Computed values

3C-AlN, uniaxial strain ∥ [111]: -1%
functional: rSCAN
theoretical lowest direct bandgap: 4.926 eV
expt.: AlN (F-43m): smallest direct gap = 5.93 eV (film, spectroscopic ellipsometry)

Y4ZnAl (space group P4/mmm, no. 123)
functional: DFT-PBEsol
product of resistivity and electron mean free path in the ab plane: 16.49 10⁻¹⁶ Ω m²
ρλ figure of merit for c-axis transport: 26.59 10⁻¹⁶ Ω m²
isotropic Poisson ratio (VRH): 0.250
speed of sound (longitudinal, polycrystalline): 4.435 km s⁻¹
polycrystalline transverse sound velocity: 2.559 km s⁻¹
Debye temperature from elastic wave velocities: 286.9 K

ScAgSe2 (space group R3m, no. 160), uniaxially strained by +3% along [0001], zero transverse strain
functional: DFT (LDA)
E_strain: 9.109 meV per atom
axial stress under uniaxial loading (tensile positive): 4.343 GPa

KCd2AlS4 (space group I-42m, no. 121)
functional: DFT-r2SCAN
remark: doubtful
orientationally averaged effective hole mass (harmonic average): 0.580 m_e

ZnCdS2 (space group I-42d, no. 122)
functional: DFT-PBEsol
cell volume per atom: 21.8 Å^3/atom

MgGaTlSe2Te2 (space group C2)
functional: r2SCAN+rVV10
cell volume per atom: 30.2 Å^3/atom

Pb4CdSe2Te3 (space group R3m)
functional: DFT-PBEsol
Debye temperature from elastic wave velocities: 174.0 K

MgWS4 (space group C2/c, no. 15)
functional: DFT (LDA)
cell volume per atom: 20.4 Å^3/atom

ThCr2Si2-type SrCo2Si2, (001)-plane biaxial strain: +1%, cell clamped out of plane
functional: DFT-r2SCAN
remark: without LO-TO splitting
highest Γ-point phonon frequency: 389 cm^-1

stibnite (Sb2S3), biaxially strained by +1.5% in the (001) plane
functional: r2SCAN+D3(BJ)
lattice constant a: 11.63 Å
cell parameter along the b axis: 3.895 Å
c-axis lattice parameter: 11.06 Å
D_calc: 4.503 g/cm³
average nearest-neighbor distance: 2.507 Å
minimum first-shell distance around Sb: 2.463 Å
expt.: Sb2S3 (Pnma): a = 11.334 Å (powder XRD, on the paper's own axes); unstrained Sb2S3 (black, Pnma): density = 4.64 g/cm³ (298 K)

Co3ZnAl2 (space group P4/mmm, no. 123)
functional: HSE12
electronic density of states near the Fermi level (within about 0.2 eV): 0.176 states/eV per atom
VRH shear modulus G: 136.4 GPa
VRH-averaged elastic modulus E: 331.4 GPa
C11: 352.1 GPa
C12: 116.9 GPa
C13: 120.2 GPa

TiMoReS6 (space group Cm, no. 8), external pressure of 3 GPa
functional: r2SCAN+rVV10
theoretical bandgap: 0.00 eV

Pb2HgSnSe4 (space group P2/m, no. 10)
functional: DFT-r2SCAN
remark: without LO-TO splitting
highest Γ-point phonon frequency: 148 cm^-1

Sn6STe5 (space group P-3m1, no. 164), (10-10)-plane biaxial strain: -4.5%, cell clamped out of plane
functional: DFT-PBEsol
remark: doubtful: differences from other cells or methods may come from unequal k-meshes, smearings or other settings; without LO-TO splitting
highest Γ-point phonon frequency: 213 cm^-1

Ca3Cd2Al (space group P4/mmm, no. 123)
functional: LDA (VWN)
theoretical bandgap: 0.00 eV

Ba2LaTaO6 (space group R-3), -1% biaxial strain in the (0001) plane
functional: r2SCAN+D3(BJ)-ATM
E_strain: 2.292 meV per atom
average of the two in-plane principal stresses (tension taken as positive): -2.264 GPa

HfZn5 (space group Cmmm, no. 65)
functional: HISS
cell volume per atom: 15.8 Å^3/atom

AgBS2 (space group I-42d, no. 122)
functional: DFT (LDA)
orientationally averaged effective hole mass (harmonic average): 0.768 m_e

NiSiGe (space group F-43m)
functional: optB88-vdW
electronic density of states near the Fermi level (within about 0.2 eV): 0.354 states/eV per atom
mean Fermi velocity ⟨vF⟩: 7.759 10⁵ m/s
VRH shear modulus G: 33.62 GPa
VRH-averaged elastic modulus E: 91.90 GPa
C11: 152.6 GPa
C12: 95.85 GPa

AgTlInAlF6 (space group F-43m)
functional: rMS-RPBEl
ΔHf: -2.12 eV atom⁻¹

Zr3MoIn2C2 (space group P3m1)
functional: DFT-HSE06
electronic density of states near the Fermi level (within about 0.2 eV): 0.300 states/eV per atom

KRbCa2AsSb (space group P4mm, no. 99)
functional: r2SCAN+D4
lowest ω_opt(Γ) (< 0 if imaginary): 45.85 cm^-1
mean clamped-ion dielectric constant: 5.352
polarization-averaged long-wavelength refractive index: 2.313

Ni3Fe (space group I4/mmm, no. 139)
functional: DFT-r2SCAN
electronic density of states near the Fermi level (within about 0.4 eV): 0.759 states/eV per atom
spin polarisation near the Fermi level: -62.15 %
maximum zone-centre phonon frequency ω_max of the modelled cell: 287.6 cm^-1
maximum spin magnetic moment on a single atom: 3.135 Bohr magnetons
expt.: Ni3Fe (Cu3Au type, Pm-3m): ordered moment = 2.99 μB (for Fe, ordered state)

GaSnIO6 (space group P312, no. 149)
functional: DFT-PBEsol
ΔHf: -1.03 eV atom⁻¹

TaVAl (space group Imma)
functional: DFT-r2SCAN
electronic density of states near the Fermi level (within about 0.4 eV): 0.766 states/eV per atom
maximum zone-centre phonon frequency ω_max of the modelled cell: 535.3 cm^-1

Y2RuCoZn (space group Imm2, no. 44)
functional: PET-OMat-S (machine-learned potential)
ΔHf: -0.32 eV atom⁻¹

VIr3Al2 (space group P4/mmm, no. 123)
functional: DFT-r2SCAN
cell volume per atom: 13.5 Å^3/atom

GaAl2NP2 (space group Imm2, no. 44), external pressure of 3 GPa
functional: DFT-HSE06
theoretical bandgap: 1.38 eV

AlHfBi (space group P4/nmm)
functional: DFT-PBEsol
electronic density of states near the Fermi level (within about 0.2 eV): 0.377 states/eV per atom

HfMoCu (space group P4/nmm, no. 129)
functional: PET-OMat-S (machine-learned potential)
B0: 162 GPa

MgCdPbZnSe4 (space group I-4), -1% uniaxial strain along [110]
functional: DFT-r2SCAN
E_strain: 0.108 meV per atom
axial stress under uniaxial loading (tensile positive): -0.122 GPa

Hf2ZrPtS8 (space group C2/m, no. 12)
functional: LC-ωPBE
theoretical lowest direct bandgap: 6.218 eV